Calculated properties

LuF3 in P-3m1, Y substituting for Lu, 1 in 9 by HSE06@PBE -> calculated largest eigenvalue gap in the neighborhood of the Fermi level 9.810 eV, calculated HOMO-LUMO gap 9.810 eV
hcp metallic lithium, neutral lattice vacancy (v$_\text{Li}$), 48 atoms per supercell by LDA -> mean density of states in a window of roughly ±0.4 eV centred on E$_F$ 0.452 states/eV per atom
hexagonal lanthanum(III) oxide in #191, neutral La vacancy defect (v$_\text{La}$), La-rich chemical potentials, 30 atoms per supercell, biaxial ε$_∥$ = +2% in (0001) by GGA-PBEsol -> defect formation energy 10.52 eV
rhombohedral Al$_4$P$_2$AsSb in #160 by r²SCAN -> unit-cell parameter a 4.026 Å, c 39.60 Å
monoclinic ScB$_7$N$_8$ in #8 by r²SCAN -> calculated largest eigenvalue gap in the neighborhood of the Fermi level 1.432 eV, calculated HOMO-LUMO gap 1.432 eV
LiSr4GaAs4 in Cm by PET-OMat-S (machine-learned potential) -> heat of formation -0.98 eV atom⁻¹
wurtzite zinc telluride(10$\bar{1}$0) slab in #186, 7.4-Å-thick slab by GGA-PBEsol -> VBM depth below vacuum 5.21 eV [expt.: ZnTe (phase not stated): ionisation energy = 5.76 eV (photothreshold)]
tetragonal Cu$_2$CaO$_2$ in #141 by r²SCAN -> calculated largest eigenvalue gap in the neighborhood of the Fermi level 1.830 eV, calculated HOMO-LUMO gap 1.830 eV
AlBN2 in P3m1, (11-20) surface, 4.3 Å film by GGA-PBE -> EA 3.06 eV
orthorhombic ordered Sn$_{0.75}$Ge$_{0.25}$O$_2$ in #47, neutral Sn vacancy defect (v$_\text{Sn}$) (site 1 of 3), 24 atoms per supercell by GGA-PBEsol -> average outward breathing displacement of the defect's nearest neighbours 0.113 Å, max. displacement of host atoms 0.155 Å
rhombohedral ordered AlP$_{0.5}$As$_{0.5}$(11$\bar{2}$0) slab in #160, 9.9-Å-thick slab by revPBE (remark: doubtful: it includes the strain energy of another functional's geometry) -> E$_{surf}$ 0.70 J m-2
Ga2TeSe in R3m, sheet, 1 layer by r2SCAN+rVV10 -> calculated minimum vertical band gap 1.651 eV [expt.: GaTe0.5Se0.5 (alloy, monoclinic, C2/m): band gap = 1.8 eV (nanostructure, photoluminescence)]
hexagonal NbVN$_2$(11$\bar{2}$0) slab in #187, 5.7-Å-thick slab by GGA-PBE -> mean density of states in a window of roughly ±0.2 eV centred on E$_F$ 0.746 states/eV per atom
Ta2O5 in Pbam by GGA-PBEsol -> unit-cell parameter a 5.703 Å, b lattice parameter 11.96 Å, c 3.572 Å
C40 tantalum disilicide(0001) slab, 6.6-Å-thick slab by vdW-DF-cx (remark: doubtful: it includes the strain energy of another functional's geometry) -> E$_{surf}$ 2.73 J m-2
monoclinic ordered Hf$_{0.75}$Zr$_{0.25}$Se$_2$ in #10, neutral Se vacancy defect (v$_\text{Se}$) (site 4 of 4), 24-atom supercell, elemental reference states by PET-OMat-S+D3(BJ) (machine-learned potential) -> defect formation energy 3.69 eV
orthorhombic vanadium(IV) oxide(001) slab in #62, 12.6-Å-thick slab by PET-OMat-S (machine-learned potential) -> E$_{surf}$ 0.80 J m-2
cubic WSi$_3$C$_4$ in #215 by revPBE -> heat of formation 0.24 eV atom⁻¹
cubic Mg$_2$CoO$_4$ in #227, neutral Mg vacancy defect (v$_\text{Mg}$), 28-atom supercell, elemental reference states by GGA-PBE -> defect formation energy 6.85 eV
rhombohedral LiCrSSe(11$\bar{2}$0) slab in #160, 3.6-Å-thick slab by vdW-DF-cx -> total magnetic moment per atom 0.75 μB per atom
hexagonal MgZrInC in #187, neutral In on the Mg site (In$_\text{Mg}$), 32 atoms per supercell by GGA-PBEsol -> mean density of states in a window of roughly ±0.4 eV centred on E$_F$ 0.273 states/eV per atom
ordered Ta$_{0.5}$Nb$_{0.5}$, slab cut parallel to the (010) plane, ~14 Å thick ({110} of the parent cubic lattice), outermost Nb replaced by Hf by SCAN -> electron work function 4.64 eV
rhombohedral ordered Sn$_{0.5}$Ge$_{0.5}$(0001) slab in #166, film thickness: 7.1 Å, termination: H by GGA-PBEsol -> EA 4.46 eV
trigonal Ga$_5$AlN$_6$ in #156, Pb on the Ga site (Pb$_\text{Ga}$) (site 5 of 5), sublattice concentration 1/20 by SevenNet-0 (machine-learned potential) -> substitutional energy 3.89 eV
γ-YDS in #14 by GGA-PBEsol -> heat of formation -3.33 eV atom⁻¹
trigonal Pt$_4$O$_4$Se$_3$S in #156 by LDA (remark: doubtful: it includes the strain energy of another functional's geometry) -> formation energy referenced to the P3m1 phases of PtOSe and PtOS -0.185 meV/atom
monoclinic aluminium sulphide in #9, N on the S site (N$_\text{S}$) (site 3 of 3), sublattice concentration 1/18 by GGA-PBE -> net μ$_{spin}$ per cell 1 μ_B, largest local spin magnetic moment μ$_{spin}$ 0.515 μ_B
chalcopyrite CuInSe2 in I-42d, Sn substituting for In, 12.5% Sn by GGA-PBE -> unit-cell parameter a 5.886 Å, c 11.84 Å, mean dopant-site bond length (CN = 4) 2.753 Å, lattice volume change on a per-atom basis 0.836 %
trigonal ordered GaSe$_{0.25}$S$_{0.75}$ in #156, Cl on the Se site (Cl$_\text{Se}$), sublattice concentration 1/4 by revPBE+D3(BJ) (remark: doubtful: it includes the strain energy of another functional's geometry) -> substitutional energy 0.53 eV
tetragonal CaLaAlO$_4$(100) slab in #107, 7.4-Å-thick slab by vdW-DF-C09 -> VBM depth below vacuum 4.81 eV
tetragonal dinickel boride(100) slab in #140, 4.9-Å-thick slab by LDA -> E$_{surf}$ 3.29 J m-2
CaMgGe2Si2 in R3m, (11-20) surface, 5.8 Å film by GGA-PBEsol -> average nearest-neighbor distance 2.553 Å, film thickness t from the outermost nuclear positions 4.444 Å, shortest interatomic contact 2.366 Å